Task: estimate the rev-vdW-DF2 result for orthorhombic silicon(IV) selenide (-1.5% biaxial strain in the (001) plane).
Answer: atomic volume 26.8 A^3/atom
In experiments on unstrained SiSe2 (Ibam), the volume is 28.28 Å³/atom (diffraction).

Q: What does DFT-r2SCAN give for Al6S2OSe6 (space group Imm2)?
A: The atomic volume is 23.9 A^3/atom.

Task: estimate the PET-OMat-S+D3(BJ) (machine-learned potential) result for Bi$_{2}$Ge$_{3}$O$_{9}$ (space group P6$_{3}$/m) (+1% biaxial strain in the (0001) plane).
Answer: atomic volume 15.3 A^3/atom
Experimentally, unstrained Bi2Ge3O9 (P63/m) has a volume of 14.86 Å³/atom (diffraction).

Task: estimate the rVV10 result for C$_{7}$H$_{8}$S (space group P2$_{1}$).
Answer: atomic volume 10.1 A^3/atom

Q: What does SevenNet-0+D3(BJ) (machine-learned potential) give for BaSrCuAsO (space group P-1)?
A: The atomic volume is 22.5 A^3/atom.

Q: What does DFT-HSE06 give for NiVSb2 (space group P63/mmc)?
A: The atomic volume is 17.9 A^3/atom.

Q: What does DFT-PBEsol give for LuFeC$_{2}$ (space group P4/nmm)?
A: The atomic volume is 10.6 A^3/atom.

Task: estimate the DFT-r2SCAN result for Y2RuPt3Si4 (space group P-4m2).
Answer: atomic volume 16.9 A^3/atom

Q: What does WC give for SnWS$_{4}$ (space group Pmma) (remark: doubtful: the cells may differ in a second way, such as a distortion that only some of them made, so their differences needn't come from the stated change)?
A: The atomic volume is 20.4 A^3/atom.

Q: What does MACE-MPA-0 (machine-learned potential) give for Y2Al3Si2 (space group C2/m)?
A: The atomic volume is 19.1 A^3/atom.
Experimentally, Y2Al3Si2 (C2/m) has a volume of 19.11 Å³/atom (293 K, diffraction).

Task: estimate the PET-OMAD-S+D3(BJ) (machine-learned potential) result for C$_{2}$N$_{2}$Te$_{2}$ (space group P2$_{1}$2$_{1}$2$_{1}$) (at 2 GPa).
Answer: atomic volume 19.3 A^3/atom

Task: estimate the DFT (LDA) result for PbGe2Si5 (space group Pmm2).
Answer: atomic volume 22.3 A^3/atom

Q: What does MACE-MPA-0 (machine-learned potential) give for Mn$_{4}$PdNi (space group Amm2)?
A: The atomic volume is 12.2 A^3/atom.

Q: What does DFT-PBEsol give for GdMn$_{2}$Si$_{2}$ (space group I4/mmm) (+1.6% biaxial strain in the (001) plane)?
A: The atomic volume is 15.6 A^3/atom.

Q: What does PET-MAD-S 1.6 (machine-learned potential) give for Pb2ZnHgTe4 (space group Cmmm)?
A: The atomic volume is 32.1 A^3/atom.

Task: estimate the DFT-r2SCAN result for VRuCoAl (space group P4mm).
Answer: atomic volume 12.6 A^3/atom

Q: What does r2SCAN+D3(BJ)-ATM give for C$_{16}$F$_{8}$I$_{2}$ (space group P2$_{1}$/c) (at 6 GPa)?
A: The atomic volume is 12.1 A^3/atom.
In the lab, C16F8I2 (P21/c) at ambient pressure shows a volume of 15.33 Å³/atom (123 K, diffraction).

Task: estimate the MACE-MPA-0 (machine-learned potential) result for CrPd$_{6}$Au$_{2}$ (space group C2/m).
Answer: atomic volume 15.9 A^3/atom

Task: estimate the DFT-r2SCAN result for Sr$_{3}$PbCu$_{2}$O$_{6}$ (space group P1) (C2 order).
Answer: atomic volume 14.6 A^3/atom

Q: What does DFT-r2SCAN give for Ba$_{2}$Au$_{2}$Zn (space group C2/m) (-0.8% biaxial strain in the (001) plane)?
A: The atomic volume is 30.3 A^3/atom.

Q: What does DFT-r2SCAN give for CsCd$_{4}$Bi$_{3}$ (space group P4/mmm) (+1.2% uniaxial strain along [110])?
A: The atomic volume is 34.4 A^3/atom.

Task: estimate the rigid-ion Morse (force field) result for ordered Ge$_{0.5}$Si$_{0.5}$O$_{2}$ (space group I4$_{1}$md) (+3% biaxial strain in the (001) plane).
Answer: atomic volume 9.3 A^3/atom

Q: What does DFT-PBEsol give for ZrPd$_{2}$NiSi$_{4}$ (space group Pm) (+0.75% biaxial strain in the (100) plane)?
A: The atomic volume is 14.6 A^3/atom.

Task: estimate the GFN1-xTB (tight binding) result for Nb7Sn (space group I4/mmm) (-1.2% biaxial strain in the (110) plane).
Answer: atomic volume 18.3 A^3/atom